Computed values

Formula & Symmetry & System & Theory & Volume per atom [Å³/atom] & observed \\
\hline
Ba$_{2}$MgN$_{6}$C$_{6}$O$_{6}$ & R$\bar{3}$, rhombohedral & - & HSE & 11.5 & volume 11.37 Å³/atom (153 K, diffraction) \\
TiPtSi & P$\bar{6}$2m, hexagonal & - & PET-MAD-S 1.6 (machine-learned potential) & 14.9 & - \\
WC-type ZrS & P$\bar{6}$m2, hexagonal & - & TM & 17.6 & ZrS (P4/nmm): volume 19.88 Å³/atom (diffraction) \\
Ca$_{2}$ZnNi$_{2}$ & Immm, orthorhombic & -0.8% (100) biaxial strain & HSE & 19.3 & - \\
LiAg$_{2}$SbS$_{4}$ & I$\bar{4}$, tetragonal & -0.5% strain applied along the [110] axis & SOGGA11 & 25.7 & - \\
Cs$_{2}$HgS$_{2}$ & I4/mmm, tetragonal & - & HSE & 44.1 & - \\
CoNi$_{3}$Ga$_{4}$Ge$_{4}$ & I$\bar{4}$2m, tetragonal & - & PET-OMat-S (machine-learned potential) & 14.8 & - \\
rock-salt ScSe & Fm-3m & +0.75% biaxial strain in the (110) plane & GGA-PBEsol & 19.8 & unstrained ScSe (Fm-3m): volume 20.09 Å³/atom (diffraction) \\
Zr$_{2}$InMg & P4/mmm, tetragonal & - & LDA & 21.0 & - \\
Hg$_{2}$Mg$_{4}$S$_{3}$Se$_{3}$ & P3m1, trigonal & - & HSE & 25.5 & - \\
Zr$_{3}$In & Pm$\bar{3}$n, cubic & - & LDA & 20.9 & Zr3In (Pm-3m): volume 22.18 Å³/atom (diffraction) \\
LiO & C2/m, monoclinic & -1.2% strain applied along the [010] axis & r²SCAN & 8.7 & unstrained LiO (P63/mmc): volume 8.47 Å³/atom (diffraction) \\
PbGe$_{7}$ & P$\bar{4}$m2, tetragonal & - & r²SCAN & 24.9 & - \\
MgGaAlSeSTe$_{2}$ & P1, triclinic & - & GGA-PBEsol & 27.5 & - \\
Br2 I2 O1 Rb1 Ta1 & C2 & - & LDA & 28.5 & - \\
TiVNb$_{2}$N$_{2}$ & Imm2, orthorhombic & - & r²SCAN & 12.8 & - \\
TaNi$_{4}$Ga & F$\bar{4}$3m, cubic & - & GGA-PBEsol & 12.0 & - \\
LaRu2Zn2C & P4/mmm & - & GGA-PBEsol & 15.4 & - \\
AuCu7 & Fm-3m & - & PET-OMat-S (machine-learned potential) & 12.7 & - \\
HgZnTe2 & P-4m2 & - & r²SCAN & 31.9 & - \\
V$_{2}$GaC & R3m, rhombohedral & - & GGA-PBEsol & 11.6 & - \\
BaMgAu$_{2}$ & R$\bar{3}$m, rhombohedral & - & r2SCAN+SOC & 26.8 & - \\
TaNbMo$_{4}$ & P$\bar{3}$m1, trigonal & - & GGA-PBEsol & 16.0 & - \\
2H-NbS$_{2}$ & P6$_{3}$/mmc, hexagonal & +2.4% (0001) biaxial strain & LDA & 18.2 & - \\
HfZr$_{2}$SiO$_{8}$ & I$\bar{4}$2m, tetragonal & at p = 10 GPa & GGA-PBEsol & 10.1 & - \\
WMoC$_{2}$ & Pmm2, orthorhombic & - & LDA & 10.1 & - \\
BaZn$_{2}$SiGe & Imm2, orthorhombic & - & LDA & 19.8 & - \\
SrSn$_{4}$Se$_{2}$S$_{3}$ & Immm, orthorhombic & - & PET-OMAD-S (machine-learned potential) & 25.5 & - \\
Ba$_{2}$P & I4$_{1}$/amd, tetragonal & - & GGA-PBEsol & 46.0 & - \\
SiO$_{2}$ & P2$_{1}$/c, monoclinic & -0.75% (100) biaxial strain & GGA-PBEsol & 14.7 & unstrained SiO2 (P3121): volume 12.58 Å³/atom (diffraction) \\
Cu$_{3}$PTe$_{4}$ & P$\bar{4}$3m, cubic & - & r²SCAN & 25.7 & - \\
ZrTi$_{3}$Pd$_{2}$ & Amm2, orthorhombic & - & r²SCAN & 17.0 & - \\